As measured, ZnTe (F-43m) has a band gap of 2.39 eV (2 K). Within HSE06, ZnTe (space group F-43m) is found to have a calculated energy gap of 2.00 eV.
Within PBEsol+D3, InAl2BP4 (space group P3m1) (remark: doubtful: it includes the strain energy of another functional's geometry) is found to have a heat of formation of -0.19 eV/atom.
Within PBE, a neutral missing Mo atom (site 2 of 2) in hexagonal Mo$_{3}$CrN$_{4}$ (space group P-6m2) (32-atom cell) (remark: doubtful) is found to have a mean outward displacement of first-shell atoms from the defect site of 0.001 Å and a greatest distance moved by any host atom of 0.100 Å.
When ZnTe0.5S0.5 (alloy) is measured, the band gap is 2.36 eV. Within PBE, tetragonal ordered ZnTe$_{0.5}$S$_{0.5}$ (space group P-4m2) is found to have a calculated energy gap of 0.89 eV.
The (101) surface plane of tetragonal thallium monoselenide (TlSe) (space group I4/mcm) (10.3 Å film) was studied in PET-OMAD-S (machine-learned potential) (remark: doubtful: the cells may differ in a second way, such as a distortion that only some of them made, so their differences needn't come from the stated change), where its surface energy per unit area equals 0.33 J m-2.
Zr2TiNbN4 (space group C2/m) was studied in PBE, where its heat of formation equals -1.55 eV/atom.
When bulk SiO2 (P42/mnm) is measured, the optical gap is 8.75 eV (single crystal, 290 K, optical absorption threshold). rutile-type silicon(IV) oxide(110) (11.9 Å film) was studied in PBE+D3(BJ), where its calculated energy gap equals 3.83 eV.
Within PBEsol, double perovskite strontium magnesium tungstate(100) (space group I4/m) (5.6 Å film) is found to have an electron affinity (EA) of 2.22 eV.